Calculated properties

Q: What does HSE06@PBE give for ordered CdSe₀.₅Te₀.₅ (No. 21) (P4̄m2-ordered)?
A: The calculated band gap is 1.1 eV.

Experimentally, PbO (P4/nmm) has a band gap of 1.8 eV (tetragonal alpha-PbO (litharge), single crystal, reflectivity).
Q: What does hybrid DFT (HSE06) give for litharge (lead monoxide)?
A: The calculated band gap is 2.0 eV.

When GaP (zincblende, F-43m) at ambient pressure is measured, the band gap is 2.25 eV (indirect).
Q: What does rev-vdW-DF2 give for gallium(III) phosphide (No. 194) (P = 3 GPa)?
A: The calculated band gap is 0.0 eV.

Q: What does DFT-PBEsol give for Ba₃P (No. 193) (P = 6 GPa)?
A: The calculated band gap is 0.0 eV.